| Compound | Space group | System | Theory | Remark | Result | experiment |
|---|---|---|---|---|---|---|
| Ga$_3$SiCN$_3$ | Pm, monoclinic | - | QSGW with the vertex | - | quasiparticle band gap from QSGW including vertex corrections 4.35 eV; minimum vertical gap E$_g$,dir at the vertex-corrected QSGW level 4.35 eV | - |
| Zr$_9$O$_2$N$_4$(11$\bar{2}$3) surface | P$\bar{3}$c1, trigonal | - | DFT-r2SCAN | - | non-dissociative H$_2$ adsorption energy with the r2SCAN functional -0.43 eV | - |
| Ti4GeSi7 | P-1 | (010) surface | DFT-r2SCAN | - | work function 4.18 eV | - |
| Zn$_3$BeS$_4$ (zinc beryllium sulfide) | P$\bar{4}$3m, cubic | (110) facet | r2SCAN+rVV10 | - | semilocal ionisation potential IP = E$_{vac}$ − E$_V$ 6.44 eV; semilocal electron affinity χ = E$_{vac}$ − E$_C$ 3.05 eV | - |
| PbMgF$_6$ (lead magnesium fluoride) | R$\bar{3}$, rhombohedral | - | r2SCAN+rVV10 | - | calculated energy gap 4.02 eV | - |
| ThCr2Si2-type SrPd$_2$Sb$_2$ | - | - | HSE06 with spin-orbit coupling | - | calculated energy gap 0.00 eV | band gap 0 eV (a metal, no gap) |
| Mg8ZnN6 | P-1 | - | DFT-HSE06 | - | calculated energy gap 2.46 eV | - |
| Sr$_{24}$ZrSn$_3$O$_{32}$ (strontium zirconium tin oxide) | Pm$\bar{3}$m, cubic | - | r2SCANh | - | calculated fundamental gap including spin–orbit effects 4.00 eV; density ρ 4.91 g/cc; E$_{hull}$ (compound itself excluded from the hull) 28 meV atom⁻¹ | - |
| Cu4ZrS4 | I-42m | - | r2SCAN+rVV10 | - | bulk modulus B$_0$ 85 GPa | - |
| Cd$_5$SeS$_4$(01$\bar{1}$20) surface | R3m, rhombohedral | - | HSE06, as a correction to r2SCAN+rVV10 | - | IP (HSE06, most stable facet) 6.23 eV; depth of the HSE06 conduction band minimum below the vacuum level 4.46 eV | - |
| Ta3Ga2 | P4/mbm | (111) surface | DFT-r2SCAN | - | surface energy σ 2.57 J m⁻² | - |
| PuMnAl$_2$ intermetallic | Cmcm, orthorhombic | - | DFT-r2SCAN | - | average volume per atom 17.9 Å³ per atom | - |
| GdMo$_5$O$_8$ (gadolinium molybdenum oxide) | P2$_1$/c, monoclinic | - | r2SCAN+U | - | density ρ 7.15 g/cc; E$_{hull}$ (compound itself excluded from the hull) 200 meV atom⁻¹ | - |
| ZnTe (zinc telluride) | - | - | DFT-HSE06 | - | calculated smallest direct gap 2.32 eV; calculated fundamental gap including spin–orbit effects 2.02 eV | band gap 2.39 eV (2 K) |
| K$_4$U$_3$O$_{10}$ (potassium uranium oxide) | I4/mmm, tetragonal | - | DFT-r2SCAN | - | Li insertion capacity 26 mAh/g | - |
| HoPtSi | Pnma | - | DFT-r2SCAN | - | density ρ 11.74 g/cc; E$_{hull}$ (compound itself excluded from the hull) 7 meV atom⁻¹; DOS at E$_F$ 0.40 per eV per atom | - |
| Au$_2$PbSb (gold lead antimonide) | P$\bar{6}$m2, hexagonal | (10$\bar{1}$0) facet | RPBE | on the Sb side of (10−10), next to Sb | RPBE activation energy for H$_2$O dissociation from the gas phase 1.19 eV; E$_{TS}$ for H$_2$O dissociation in RPBE 1.19 eV | - |
| ScSe$_2$S | Cmcm, orthorhombic | - | r2SCAN+D4 | - | density ρ 4.85 g/cc; E$_{hull}$ (compound itself excluded from the hull) 104 meV atom⁻¹; DOS at E$_F$ 0.14 per eV per atom | - |
| YHf$_3$N (yttrium hafnium nitride) | Pm$\bar{3}$m, cubic | (211) facet | DFT-r2SCAN | - | surface energy σ 1.43 J m⁻² | - |
| Pd$_3$Te (palladium telluride) | I$\bar{4}$, tetragonal | (130) facet | DFT-r2SCAN | perhaps lowered by a distortion | surface energy σ 0.78 J m⁻² | - |
| La$_3$AlC$_3$ (lanthanum aluminum carbide) | Pnma, orthorhombic | - | DFT-r2SCAN | - | calculated energy gap 0.00 eV | - |
| Y2TeSe | R3m | - | DFT-r2SCAN | - | density ρ 5.92 g/cc; E$_{hull}$ (compound itself excluded from the hull) 124 meV atom⁻¹; E$_{coh}$ 4.96 eV/atom; DOS at E$_F$ 0.47 per eV per atom | - |
| V6SiC4 | Cmcm | - | DFT-r2SCAN | - | average volume per atom 10.2 Å³ per atom | - |
| Lu$_2$Mo$_4$O$_{15}$ (lutetium molybdenum oxide) | P2$_1$/c, monoclinic | - | DFT-HSE06 | - | calculated smallest direct gap 5.01 eV; density ρ 4.88 g/cc; E$_{hull}$ (compound itself excluded from the hull) 21 meV atom⁻¹ | - |